Simulation summary

HSE06+D3(BJ) predicts that PtSSe [R-3m] (R-3m order with 38% unlike pairs) has a calculated bandgap of 0.55 eV.

HSE06 gives Al2Ni5U [I4/mmm] a calculated bandgap of 0.00 eV.

HSE06 predicts that MgInH5 [Immm] has a calculated bandgap of 2.11 eV.

LDA gives hexagonal Al4C4Si a calculated bandgap of 1.22 eV. Experiment gives it a band gap of 2.4 eV (hexagonal, single crystal, UV-Vis-NIR transmittance).

r2SCAN predicts that Cs2HfO3 [P21/c] has a calculated bandgap of 3.61 eV.

HSE06 gives GeNbO4 [Cmmm] (-2% biaxial strain in the (001) plane) a calculated bandgap of 0.00 eV.

HSE06 predicts that AlIn5P5Sb [Pmm2] (+2% uniaxial strain along [100], other dimensions held) has a calculated bandgap of 0.78 eV.

CAM-B3LYP predicts that C20H14MnS10 [P-1] (remark: doubtful) has a calculated bandgap of 2.74 eV.

PBEsol predicts that Ruddlesden–Popper O7Sr3V2 has a calculated bandgap of 0.00 eV.

HSE06 predicts that ZrAgGe [I4/mmm] has a calculated bandgap of 0.00 eV.

HSE06 gives Cu3Se4Tl2 [Fmmm] a calculated bandgap of 0.00 eV.

HSEsol predicts that AlGeNi [F-43m] has a calculated bandgap of 0.00 eV.

r²SCAN+D3(BJ) predicts that C6NH6Br3 [P21/m] (-1% biaxial strain in the (001) plane) has a calculated bandgap of 3.76 eV.

PBEsol+DMFT predicts that FeSi2Ti2 [C2/m] has a calculated bandgap of 0.00 eV.

GLLB-SC predicts that BaNa2GeSSe3 [Cm] (+1% biaxial strain in the (001) plane) has a calculated bandgap of 3.33 eV.

HSE06 predicts that Ag2GdIn [Fm-3m] (+2.25% shear strain between [110] and [001]) has a calculated bandgap of 0.00 eV.

HSE06 predicts that BaHg2 [Imma] has a calculated bandgap of 0.00 eV.

HSE06 gives Ba2O12Pd2SeTe [C2] a calculated bandgap of 3.34 eV.

PBEsol gives HgPb3S4 [P4/mmm] a calculated bandgap of 0.00 eV.

PBEsol predicts that Cd3Zn5Te8 [R3m] has a calculated bandgap of 0.74 eV.

HSE06 gives Br2CrI [C2] (spins alternating (001) planes) a calculated bandgap of 2.37 eV.

MS-PBEl predicts that Cd5Mg2STe6 [Cm] (+2% uniaxial strain along [010]) has a calculated bandgap of 1.28 eV.

HSE03 predicts that PdRuSi3V [Pmm2] has a calculated bandgap of 0.00 eV.

PBEsol gives Al5Ir [P4/mmm] a calculated bandgap of 0.00 eV.